First-principles data

[EAM (force field)] CoAgCuPd (P3m1, No. 156), (0001) biaxial strain, ε = +0.8%: volume = 15.7 Å³ per atom
[Stillinger-Weber (force field)] Cd5HgSTe5 (Cm, No. 8): volume = 32.3 Å³ per atom
[PET-OMAD-S (machine-learned potential)] body-centered cubic vanadium, at a pressure of 5 GPa: volume = 12.6 Å³ per atom; vs experiment: V (Im-3m) at ambient pressure: volume = 13.88 Å³/atom (diffraction)
[DFT (r2SCAN)] zinc-blende InSb (F-43m): volume = 35.2 Å³ per atom; vs experiment: volume = 33.85 Å³/atom (diffraction)
[DFT (PBEsol)] MoHfSiN (R3m): volume = 13.7 Å³ per atom
[GFN1-xTB (tight binding)] fcc copper: volume = 14.0 Å³ per atom; vs experiment: volume = 11.79 Å³/atom (293 K, diffraction)
[EAM (force field)] elemental silver (Fm-3m, No. 225): volume = 17.1 Å³ per atom; vs experiment: volume = 17.05 Å³/atom (293 K, diffraction)
[PBE+D3] NaZnP (P4/nmm, No. 129): volume = 18.3 Å³ per atom
[DFT (PBE)] Ga2PAs (Pm), +1.2% biaxial strain in the (010) plane: volume = 23.0 Å³ per atom
[DFT (PBEsol)] ilmenite zinc metastannate, (10-10) biaxial strain, ε = -0.5%: volume = 11.4 Å³ per atom
[rSCAN] rock-salt bismuth monoselenide: volume = 28.7 Å³ per atom; vs experiment: volume = 26.87 Å³/atom (diffraction)
[DFT (PBEsol)] HfSnSi2O8 (Immm, No. 71): volume = 10.0 Å³ per atom
[PBE+U] Ba3MnRhO6 (C2/c, No. 15): volume = 15.6 Å³ per atom
[SevenNet-0 (machine-learned potential)] MgZn2CdO4 (Pm): volume = 13.4 Å³ per atom
[MACE-MPA-0 (machine-learned potential)] Al4ZrC4 (P-3m1, No. 164), at a pressure of 8 GPa: volume = 11.5 Å³ per atom
[MACE-MPA-0 (machine-learned potential)] CoNi5Al6 (P2/m, No. 10), (001) biaxial strain, ε = -1.6%: volume = 11.8 Å³ per atom
[DFT (PBEsol)] Li2NbBiO6 (R3), R3 order with 46% unlike pairs: volume = 11.8 Å³ per atom
[SevenNet-l3i5 (machine-learned potential)] YNbO4 (P-4m2): volume = 11.8 Å³ per atom; vs experiment: YNbO4 (C2/c): volume = 12.36 Å³/atom (diffraction)
[DFT (PBEsol)] FeCoPtNi (Pmmm, No. 47), (010) biaxial strain, ε = +2.4%: volume = 12.1 Å³ per atom
[DFT (PBEsol)] yttria (R3m, No. 160), at a pressure of 2 GPa: volume = 14.7 Å³ per atom; vs experiment: Y2O3 (Ia-3) at ambient pressure: volume = 14.90 Å³/atom (295 K, diffraction)
[DFT (PBE)] Al3AsSb2 (P3m1, No. 156): volume = 28.0 Å³ per atom
[GFN1-xTB (tight binding)] CuPt-ordered GaAlAs2 (R3m): volume = 22.8 Å³ per atom
[DFT (PBEsol)] La2ScAlO6 (P4/mmm): volume = 11.9 Å³ per atom
[Stillinger-Weber (force field)] ordered CdS0.4Se0.4Te0.2 (I-4m2, No. 119), at a pressure of 2 GPa: volume = 26.7 Å³ per atom